Calculated properties

Q: What does r²SCAN give for TiSn3S6Se2 (C2) (at 1 GPa)?
A: The calculated electronic band gap is 0.46 eV.

Task: estimate the HSE result for Sn<sub>4</sub>TeS<sub>7</sub> (R3m, rhombohedral).
Answer: calculated electronic band gap 0.66 eV

Task: estimate the HISS result for Hf<sub>6</sub>SnBi<sub>2</sub> (P-62m, hexagonal) (uniaxial strain ε = -1.5% along [0001]).
Answer: calculated electronic band gap 0.00 eV

Task: estimate the B3LYP result for CuAlF<sub>4</sub> (P-43m, cubic) (at 2 GPa).
Answer: calculated electronic band gap 2.56 eV

When CaO (Fm-3m) at ambient pressure is measured, the band gap is 7.0 eV.
Task: estimate the r2SCAN50 result for B2 CaO (at 4 GPa).
Answer: calculated electronic band gap 8.03 eV

Q: What does GGA-PBEsol give for Zr3Co2Ga3 (P-62m)?
A: The calculated electronic band gap is 0.00 eV.

Task: estimate the GGA-PBEsol result for Zr3Ti3N (P1) (at 4.5 GPa).
Answer: calculated electronic band gap 0.00 eV

Task: estimate the r²SCAN result for Cu<sub>3</sub>AgGa<sub>2</sub>Al<sub>2</sub>Te<sub>8</sub> (C2, monoclinic) (-0.8% biaxial strain parallel to (001)).
Answer: calculated electronic band gap 0.42 eV

Task: estimate the HSE result for Au<sub>2</sub>In<sub>2</sub>Sb (P3m1, trigonal) (at 1 GPa).
Answer: calculated electronic band gap 0.00 eV

Q: What does HSE give for Au<sub>4</sub>S<sub>3</sub> (I4<sub>1</sub>/amd, tetragonal)?
A: The calculated electronic band gap is 0.00 eV.

Measurements on Kr (Fm-3m) find a band gap of 11.6 eV (exciton series limit in absorption and reflection).
Q: What does LDA (VWN) give for Kr (P6<sub>3</sub>/mmc, hexagonal)?
A: The calculated electronic band gap is 6.80 eV.

Task: estimate the SCAN result for Pd<sub>2</sub>Zn<sub>3</sub> (P-3m1, trigonal) (+2% biaxial strain parallel to (0001)).
Answer: calculated electronic band gap 0.00 eV

Task: estimate the HSEsol+SOC result for Mo<sub>3</sub>W<sub>3</sub>Si<sub>2</sub> (R32, rhombohedral).
Answer: calculated electronic band gap 0.00 eV

Q: What does r²SCAN give for Ba<sub>2</sub>CdSb<sub>2</sub> (Cmc2<sub>1</sub>, orthorhombic)?
A: The calculated electronic band gap is 0.80 eV.

Task: estimate the HSE06+D3(BJ) result for C<sub>12</sub>H<sub>12</sub>S<sub>4</sub> (P2<sub>1</sub>/c, monoclinic) (at 4 GPa).
Answer: calculated electronic band gap 1.92 eV

Task: estimate the WC result for C14 Laves phase TaCo<sub>2</sub> (+1% biaxial strain parallel to (0001)).
Answer: calculated electronic band gap 0.00 eV

In experiments on ZnSnO3 (phase not stated), the band gap is 3.5 eV (1e+20 carriers per cm³).
Q: What does r²SCAN give for ZnSnO3 (P4/mbm)?
A: The calculated electronic band gap is 1.01 eV.

Q: What does SG4 give for La<sub>4</sub>Zn<sub>2</sub>Mg (R-3m, rhombohedral)?
A: The calculated electronic band gap is 0.00 eV.

Task: estimate the HSE result for Co<sub>5</sub>Ge (P-3m1, trigonal).
Answer: calculated electronic band gap 0.00 eV

Task: estimate the HSE result for ZnIn<sub>2</sub>GeO<sub>6</sub> (R3, rhombohedral) (uniaxial strain ε = -1.6% along [0001]).
Answer: calculated electronic band gap 3.29 eV

Task: estimate the HSE result for Sn2PtTe6 (P-3m1) (-1.2% biaxial strain in the (10-10) plane).
Answer: calculated electronic band gap 0.00 eV

When ZnS (phase not stated) is measured, the band gap is 3.6 eV (300 K).
Task: estimate the r2SCAN+D3(BJ)-ATM result for ZnS (P3m1, trigonal).
Answer: calculated electronic band gap 2.76 eV

Q: What does HSE give for MgCN<sub>2</sub> (R-3m, rhombohedral) (uniaxial strain ε = -1% along [0001])?
A: The calculated electronic band gap is 5.25 eV.

Q: What does HSE give for Ge<sub>2</sub>ZnO<sub>2</sub>Cl<sub>2</sub> (C2/m, monoclinic)?
A: The calculated electronic band gap is 3.38 eV.

Task: estimate the r²SCAN result for CuGePSe (R3m, rhombohedral) (under biaxial strain of +1.5% in the (10-10) plane, other dimensions fixed).
Answer: calculated electronic band gap 0.00 eV

Task: estimate the PBEsol+DMFT result for MoCr4Ga (F-43m).
Answer: calculated electronic band gap 0.00 eV

Task: estimate the PBEsol+DMFT result for C<sub>8</sub>H<sub>5</sub>NiS<sub>5</sub> (P2<sub>1</sub>, monoclinic) (at 3 GPa).
Answer: calculated electronic band gap 0.00 eV

Task: estimate the M08-SO result for C<sub>16</sub>H<sub>11</sub>N<sub>3</sub> (P-1, triclinic) (at 1 GPa).
Answer: calculated electronic band gap 4.69 eV

Q: What does HSE12 give for ScSbS (P4/nmm, tetragonal) (uniaxial strain ε = +4.5% along [001])?
A: The calculated electronic band gap is 0.00 eV.

Q: What does SCAN+rVV10 give for In<sub>2</sub>Al<sub>2</sub>BP<sub>5</sub> (Cm, monoclinic) (-1.2% biaxial strain parallel to (010))?
A: The calculated electronic band gap is 0.89 eV.

Task: estimate the GGA-PBEsol result for MnCr<sub>6</sub>Al<sub>6</sub> (Immm, orthorhombic) (at the lattice parameters of MnCr<sub>6</sub>Ga<sub>6</sub>).
Answer: calculated electronic band gap 0.00 eV

Q: What does r2SCAN+rVV10 give for Cu3ZnTe4 (P-43m)?
A: The calculated electronic band gap is 0.00 eV.